DFT results

* CsCl-type AgMg: rSCAN volume per atom 18.1 Å³/atom [experiment: volume 17.64 Å³/atom (diffraction)]
* Bi1 O6 Sr2 Ti1 (space group P4/mmm, tetragonal): PBEsol E_f -2.44 eV per atom